Crystal; Space group; Functional; E_form [eV/atom]; lab value
C₅H₆N₄O₃; P2₁/c; r²SCAN+rVV10; -0.34; -
Mg₂Pd₅Sb₂; P4/mmm; r2SCAN meta-GGA; -0.38; -
RaAmF5; C2/c; r2SCAN meta-GGA; -4.07; -
Sc₄BiPTe₂; P2/m; r2SCAN meta-GGA; -1.29; -
NaPuSeS; R3m; r2SCAN meta-GGA; -1.87; -
Rb₂NiRhF₆; I4/mmm; r²SCAN+U; -2.36; -
WCo; P6₃/mmc; r2SCAN meta-GGA; 0.14; -
ScZrPt2Sn2; R3m; r2SCAN meta-GGA; -1.12; -
Rb₄BiPu₃O₁₂; P1̄; r²SCAN+U; -2.41; -
YNi₃Al₉; R32; r2SCAN meta-GGA; -0.55; formation enthalpy -611 kJ/mol, or -0.4871 eV/atom (high-temperature direct synthesis calorimetry)
Mg₆In₂N; Fm3̄m; r2SCAN meta-GGA; -0.31; -
Co₂FeGe; P4/mmm; r2SCAN meta-GGA; -0.15; Co2FeGe (Fm-3m): formation enthalpy -46.39 kJ/mol (powder, 298 K, high-temperature direct synthesis calorimetry)
Hf₄Ga₂CN; P3̄m1; r2SCAN meta-GGA; -1.03; -
C₄H₁₀N₄S₂; P2₁/c; r²SCAN+rVV10; -0.15; -
C8H12N6NiO2S2; P21/c; r²SCAN+rVV10; -0.09; -
Ga₂HfCl₆; P3̄1m; r²SCAN+rVV10; -1.55; -
Ba₆IrPd₂Au; R3; r2SCAN meta-GGA; -0.44; -
PbEuF7; P21; r2SCAN meta-GGA; -2.93; -
Y2Rh5CuSi2; P4/mbm; r2SCAN meta-GGA; -0.85; -
Mg5ZnIn2; I4/mmm; r2SCAN meta-GGA; -0.06; -
Ni₂Pt₂Zn₃; C2/m; r2SCAN meta-GGA; -0.34; -
C₁₄H₁₆N₂S₄; C2/c; r²SCAN+rVV10; -0.01; -
Y₂RhGe₂; C2/m; r2SCAN meta-GGA; -1.03; -
Th₂ScNi₂; P4/mbm; r2SCAN meta-GGA; -0.36; -
Hf₄PdC₃; R3̄m; r2SCAN meta-GGA; -0.95; -
MgRh₂B₂; I4/mmm; r2SCAN meta-GGA; -0.49; -
Eu₄As₂O; I4/mmm; r²SCAN+rVV10; -1.90; -
CeFe(PO4)2; P-3; r²SCAN+U; -2.74; -
Sc₆SeO₁₂; R3̄; r2SCAN meta-GGA; -3.20; -
InNbS₂; P6̄m2; r2SCAN meta-GGA; -1.04; -
V5(PO4)2(P2O7)2; P21/c; r²SCAN+U; -2.51; -
RbCr(PO₄)₂; P3̄; r²SCAN+U; -2.23; -